Simulation summary

As measured, unstrained BiSbSe2Te (R3m) has a highest zone-centre phonon of 186.6 cm⁻¹ (5 K, polarised Raman scattering). At the PBE+D3(BJ) level, BiSbSe2Te [R3m] (-1.2% biaxial strain in the (0001) plane) (remark: without LO-TO splitting) shows a highest-frequency Γ mode without LO–TO splitting of 186 cm-1.